crystal & space group & system & measured & functional & remark & result \\
\hline
alpha-Si3N4 & - & -0.5% biaxial strain in the (0001) plane & unstrained Si3N4 (hexagonal, P31c): a = 7.748, c = 5.618 Å (298 K, hexagonal form with the longer c axis); unstrained Si3N4 (α, P31c): density = 3.2 g/cm³ (ceramic, hot pressed) & PBE & - & a 7.770 Å; lattice parameter c 5.676 Å; calculated density 3.140 g cm⁻³; average nearest-neighbour interatomic distance 1.736 Å; minimum distance from N to its nearest neighbors 1.731 Å; distance from N to its farthest first-shell neighbor 1.759 Å \\
WMo3N4 & P2/m & - & - & MACE-MPA-0 (machine-learned potential) & - & average volume per atom 10 Å3/atom \\
beta-tridymite SiO2 & - & -1.2% uniaxial strain along [11-20] & unstrained SiO2 (P42/mnm): optical gap = 8.75 eV (single crystal, 290 K, optical absorption threshold) & PBE0@PBE & - & calculated minimum direct band gap 7.954 eV \\
LaMn2Si2 & I4/mmm & - & - & PBE & - & ρ0λ averaged over transport directions 17.44 10⁻¹⁶ Ω m²; basal-plane resistivity scaling figure of merit (ρ0λ) 24.30 10⁻¹⁶ Ω m²; ρλ along the c-axis 11.15 10⁻¹⁶ Ω m² \\
thortveitite-type Cd2As2O7 & C2/m & +1.5% biaxial strain in the (001) plane, other dimensions held & - & SCAN & - & calculated minimum direct band gap 2.153 eV \\
MgBiVO5 & P21/c & - & - & PET-OMat-S (machine-learned potential) & - & average volume per atom 15 Å3/atom \\
InGaS3 & R3c, no. 161 & - & - & PBEsol+D3(BJ) & doubtful: the gap is so narrow that the bands may be inverted & electron effective mass m* 0.06 m_e \\
InAlN2 & P-6m2 & - & - & r²SCAN & - & average volume per atom 13 Å3/atom \\